{"formula": "Cu-Pt-Ni compound Cu₂PtNi", "sg": "P3m1, No. 156", "xc": "SevenNet-0 (machine-learned potential)", "isotropic shear modulus μ (Hill approximation) [GPa]": 53.70, "aggregate Young's modulus Y (VRH) [GPa]": 146.0, "elastic stiffness c11 [GPa]": 260.8, "elastic stiffness c12 [GPa]": 157.4, "elastic stiffness c13 [GPa]": 116.2, "elastic stiffness c33 [GPa]": 257.3}
{"formula": "cadmium dichloride", "sg": "R3̄m, No. 166", "case": "uniaxial strain ε = +1.5% along [11̄00]", "xc": "PBE+D3(BJ)", "remark": "without LO-TO splitting", "maximum zone-center phonon frequency (no LO-TO splitting) [cm^-1]": 223}
{"formula": "Pd-Ni compound PdNi₃", "sg": "R3̄m, No. 166", "xc": "MACE-MPA-0 (machine-learned potential)", "V/N [Å³/atom]": 12.2}
{"formula": "ReTiS₂Te₂", "sg": "P6̄m2, No. 187", "case": "pressure: 1 GPa", "xc": "DFT-LDA", "DOS near EF (about ±0.2 eV) [states/eV per atom]": 0.915}
{"formula": "GaTlSeTe", "sg": "Fmmm, No. 69", "xc": "GGA-PBE", "remark": "doubtful: the gap is so narrow that the bands may be inverted", "electron effective mass [m_e]": 0.49}
{"formula": "geikielite (magnesium titanium trioxide)", "case": "pressure: 10 GPa", "xc": "rigid-ion Morse (force field)", "remark": "without LO-TO splitting", "maximum zone-center phonon frequency (no LO-TO splitting) [cm^-1]": 844, "lab value": "MgTiO3 (R-3) at ambient pressure: highest zone-centre phonon 714 cm⁻¹ (powder, 293 K, Raman spectroscopy)"}
{"formula": "yttrium manganese nickel oxide Y₂MnNiO₆", "sg": "P6̄m2, No. 187", "xc": "MACE-MPA-0 (machine-learned potential)", "isotropic shear modulus μ (Hill approximation) [GPa]": 56.16, "aggregate Young's modulus Y (VRH) [GPa]": 148.7, "elastic stiffness c11 [GPa]": 193.1, "elastic stiffness c12 [GPa]": 103.1, "elastic stiffness c13 [GPa]": 116.0, "elastic stiffness c33 [GPa]": 210.9}
{"formula": "elemental rhodium", "sg": "Fm3̄m, No. 225", "xc": "rSCAN", "V/N [Å³/atom]": 13.9, "lab value": "volume 13.75 Å³/atom (diffraction)"}
{"formula": "lithium niobium bismuth oxide Li₂NbBiO₆", "sg": "R3, No. 146", "case": "R3-ordered, unlike-pair fraction 50%", "xc": "GGA-PBEsol", "E_form [eV per atom]": -1.84}
{"formula": "yttrium gallium aluminum nitride YGaAl₂N₄", "sg": "C2/m, No. 12", "case": "uniaxial strain ε = +0.5% along [100]", "xc": "PET-MAD-S 1.6 (machine-learned potential)", "V/N [Å³/atom]": 10.2}
{"formula": "Mg₃Se₂Te", "sg": "P3m1, No. 156", "case": "+1.5% biaxial strain parallel to (0001)", "xc": "revPBE", "theoretical Eg [eV]": 1.91}
{"formula": "magnesium nickel telluride MgNiTe₄", "sg": "P2₁/c, No. 14", "xc": "GGA-PBEsol", "DOS near EF (about ±0.4 eV) [states/eV per atom]": 0.511}
{"formula": "1T-stannic sulfide", "case": "-1.6% biaxial strain parallel to (0001)", "xc": "HSE", "theoretical Eg [eV]": 2.10, "lab value": "unstrained SnS2 (P-3m1): band gap 2.34 eV (indirect absorption edge at 5-300 K)"}
{"formula": "aluminum gallium phosphide AlGaP₂", "sg": "P4̄m2, No. 115", "xc": "GGA-PBE", "shear sound speed (polycrystalline) [km/s]": 3.944, "Debye temperature from elastic constants [K]": 473.2}
{"formula": "titanium tin sulfide TiSnS₄", "sg": "Imma, No. 74", "case": "uniaxial strain ε = -1% along [010]", "xc": "DFT-LDA", "V/N [Å³/atom]": 20.3}
{"formula": "Ag-Au-Al compound Ag₂AuAl", "sg": "P3m1, No. 156", "case": "pressure: 2.5 GPa", "xc": "r²SCAN", "V/N [Å³/atom]": 16.5}
{"formula": "Ti4Mo2CN", "sg": "P-3m1", "xc": "SevenNet-0 (machine-learned potential)", "remark": "doubtful: it relaxed to a cell whose proportions differ from the given one's by over 8%", "V/N [Å³/atom]": 13.5}
{"formula": "strontium tin zirconium oxide SrSnZr₂O₆", "sg": "P4/mmm, No. 123", "xc": "GGA-PBE", "remark": "doubtful: it includes the strain energy of another functional's geometry", "E_form [eV per atom]": -2.80}
{"formula": "indium gallium telluride InGaTe₂", "sg": "R3m, No. 160", "xc": "PBEsol+D3(BJ)", "E_form [eV per atom]": -0.23}
{"formula": "Li₄TeO₅", "sg": "P1̄, No. 2", "xc": "SevenNet-0 (machine-learned potential)", "E_form [eV per atom]": -1.78}
{"formula": "SbNbC₂", "case": "two-dimensional (2D) nanosheet, uniaxial strain of -2.4% in the sheet plane, transverse to the shortest primitive vector", "xc": "GGA-PBEsol", "remark": "doubtful", "ionization potential (IP) [eV]": 5.85}
{"formula": "calcium titanium manganese oxide Ca₂TiMnO₆", "sg": "Fm3̄m, No. 225", "case": "fixed Sr₂TiMnO₆ cell", "xc": "HSE", "magnetic moment [μB/atom]": 0.30}
{"formula": "pyrochlore Ru₂Cd₂O₇", "xc": "GGA-PBE", "DOS near EF (about ±0.4 eV) [states/eV per atom]": 0.653}
{"formula": "SnGeBi₄Se₈", "case": "two-dimensional (2D) nanosheet", "xc": "GGA-PBEsol", "mean distance to the closest neighbouring atom [Å]": 2.837, "thickness d from the bottommost to the topmost atom [Å]": 10.37, "lattice constant a [Å]": 4.096, "b-axis lattice constant [Å]": 7.111, "Se-site bond distance averaged over the first neighbor shell [Å]": 2.931}